First-principles data

When CrTiS2 [P-3m1] is calculated with MACE-MPA-0 (machine-learned potential), the energy of formation is -0.96 eV/atom. We ran GW (G0W0@PBE) on half-Heusler NiScSb and found that its computed band gap is 0.66 eV. Experiment gives it a band gap of 0.38 eV (Arrhenius fit of resistivity). We ran HSE06 on CdMgSSe [Pmm2] ((001)-plane biaxial strain: -1%) and found that its computed band gap is 2.70 eV. When ordered WS1.75Se0.25 [P3m1] ((0001)-plane biaxial strain: -1%) is calculated with PET-MAD-S 1.6+D3(BJ) (machine-learned potential), the volume is 18.0 Å³/atom. When SnSiGe2 [Pmm2] is calculated with PBE (remark: without LO-TO splitting), the top optical phonon is 338 cm-1. We ran PBEsol on LiI [P63mc] (-0.75% biaxial strain in the (0001) plane) and found that its lattice constant a is 4.462 Å, its lattice constant c is 7.321 Å, its density is 3.522 g/cm³, its mean distance to the nearest neighbour is 2.734 Å, its shortest distance from I to its first shell of neighbours is 2.734 Å and its longest distance from I to its first shell of neighbours is 2.744 Å. Experiment gives LiI (P63mc) a = 4.514, c = 7.311 Å (film, X-ray diffraction). Experiment gives unstrained LiI (Fm-3m) a density of 4.1 g/cm³. We ran PET-OMAD-S (machine-learned potential) on In2CuLiSe4 [I-4] ((001)-plane biaxial strain: -3.6%) (remark: without LO-TO splitting) and found that its top optical phonon is 398 cm-1. We ran PBEsol on Co5HgO6 [P3m1] (8 GPa) and found that its density of states within about 0.4 eV of the Fermi level is 1.016 states/eV per atom, its spin polarisation near the Fermi level is -50.89 % and its largest spin moment on one atom is 2.208 μB. We ran LDA on HfCuN2 [P3m1] and found that its volume is 11.2 Å³/atom. We ran r2SCAN on chalcopyrite MgSiAs2 [I-42d] (remark: without LO-TO splitting) and found that its top optical phonon is 393 cm-1. We ran BLYP on AlV3C2 [P63/mmc] and found that its density of states within about 0.4 eV of the Fermi level is 0.503 states/eV per atom. When Zn3Mo [Pm-3m] (using the TiZn3 cell parameters) is calculated with r2SCAN (remark: doubtful), the mean Fermi velocity is 4.878 10⁵ m/s. We ran MACE-MPA-0 (machine-learned potential) on cristobalite-type BPO4 (uniaxially strained by -1.5% along [110]) and found that its volume is 10.9 Å³/atom. As measured, unstrained BPO4 (I-4) has a volume of 10.38 Å³/atom (diffraction). When cubic PbCsF3 [Pm-3m] is calculated with PBE+SOC, the computed band gap is 1.52 eV. When AlAgCo2 [P-6m2] is calculated with MS2, the net moment is 0.72 μB/atom. We ran SevenNet-0 (machine-learned potential) on ordered RbBa1.5Sr1.5 [R3m] and found that its elastic constant C44 is 5.42 GPa. We ran PBE+D3 on Cs2SiF6 [Fm-3m] and found that its shear modulus (Hill average) is 6.61 GPa, its Young's modulus (Hill average) is 17.95 GPa, its elastic constant C11 is 30.76 GPa, its elastic constant C12 is 16.47 GPa and its elastic constant C44 is 6.27 GPa. We ran PBEsol on PdSi [I4/mcm] and found that its density of states at the Fermi level is 0.244 states/eV per atom and its energy relative to the Pnma structure is 207.1 meV/atom. When ordered CoGe0.25Si0.75 [R3] ((0001)-plane biaxial strain: -0.5%) is calculated with r2SCAN, the energy relative to the unstrained cell is 0.747 meV/atom and the mean in-plane stress, positive in tension is -2.141 GPa. When wurtzite InP [P63mc] is calculated with PET-MAD-S 1.6 (machine-learned potential), the lowest optical phonon at the zone centre (negative if imaginary) is 53.89 cm⁻¹. When NbCuCs2Se4 [Fddd] (0.5 GPa) is calculated with PBEsol, the lattice constant a is 5.706 Å, the lattice constant b is 14.26 Å, the lattice constant c is 24.83 Å, the density is 4.853 g/cm³, the mean distance to the nearest neighbour is 2.709 Å and the shortest distance from Se to its first shell of neighbours is 2.407 Å. Experimentally, NbCuCs2Se4 (Fddd) has a = 5.804, b = 14.486, c = 25.418 Å (293 K, diffraction, on the paper's own axes). When TiO2(B) [C2/m] (uniaxial strain ∥ [001]: +3.6%, transverse dimensions constant) is calculated with CHGNet 0.3.0 (machine-learned potential), the energy relative to the unstrained cell is 10.45 meV/atom and the uniaxial stress, positive in tension is 6.817 GPa. We ran PBEsol on InSe [I4/mcm] and found that its computed band gap is 0.00 eV. In experiments on InSe (ε and β), the band gap is 1.25 eV (298 K, direct, approximate). When PbSi3C2Ge2 [P3m1] is calculated with r2SCAN, the volume is 16.7 Å³/atom. We ran PBEsol on a sheet of NbWS4 and found that its density of states within about 0.2 eV of the Fermi level is 0.450 states/eV per atom and its mean in-plane Young's modulus of the sheet is 119.5 N/m. When GaBP2 [P-4m2] (10 GPa) is calculated with PBE, the volume is 14.9 Å³/atom. When ReNbSTe3 [P3m1] is calculated with r2SCAN+rVV10, the energy of formation is -0.27 eV/atom. We ran PBEsol on SnCr3O8 [C2/m] and found that its energy of formation is -1.88 eV/atom. We ran PBEsol on InBAsSb [R3m] (1 GPa) and found that its volume is 20.4 Å³/atom. We ran PBE on CoFe5Mn [Cm] and found that its volume is 11.4 Å³/atom. When GaInSSe [P-6m2] is calculated with GW (G0W0@PBE), the computed smallest direct gap is 1.400 eV. We ran HSE03 on Ta2LiNaS6 [Cmmm] and found that its computed band gap is 0.00 eV.